{"compound": "CuSnF6", "space_group": "P-1", "method": "HSE06", "remark": "without LO-TO splitting", "top zone-centre optical mode [1/cm]": 636}
{"compound": "CdI2-type hafnium disulfide", "method": "PET-OMAD-S+D3(BJ) (machine-learned potential)", "remark": "without LO-TO splitting", "top zone-centre optical mode [1/cm]": 337, "observed": "highest zone-centre phonon = 340.2 cm⁻¹ (1T, 300 K, Raman scattering)"}
{"compound": "AgInSe2 (silver indium selenide)", "space_group": "R-3m", "system": "-0.75% uniaxial deformation along [1-100]", "method": "r²SCAN", "remark": "without LO-TO splitting", "top zone-centre optical mode [1/cm]": 176, "observed": "unstrained AgInSe2 (I-42d): highest zone-centre phonon = 219 cm⁻¹ (single crystal, polarised far-infrared reflectivity at room temperature)"}
{"compound": "ordered PtSi0.75Ge0.25", "space_group": "Pm", "method": "PET-MAD-S 1.6 (machine-learned potential)", "remark": "without LO-TO splitting", "top zone-centre optical mode [1/cm]": 376}
{"compound": "ordered In0.5Al0.5P0.5As0.5", "space_group": "R3m", "system": "(0001) plane strained biaxially by -0.5%", "method": "r²SCAN", "remark": "without LO-TO splitting", "top zone-centre optical mode [1/cm]": 420}
{"compound": "Pt2Si (diplatinum silicide)", "space_group": "I4/mmm", "system": "+1% uniaxial deformation along [001]", "method": "MACE-MPA-0 (machine-learned potential)", "remark": "without LO-TO splitting", "top zone-centre optical mode [1/cm]": 306}
{"compound": "Hg7S3SeTe3", "space_group": "R3m", "method": "r²SCAN", "remark": "without LO-TO splitting", "top zone-centre optical mode [1/cm]": 264}
{"compound": "cubic aluminum arsenide", "system": "-3% uniaxial deformation along [110]", "method": "r²SCAN", "remark": "without LO-TO splitting", "top zone-centre optical mode [1/cm]": 366, "observed": "unstrained AlAs (zinc blende, F-43m): highest zone-centre phonon = 363 cm⁻¹ (Raman)"}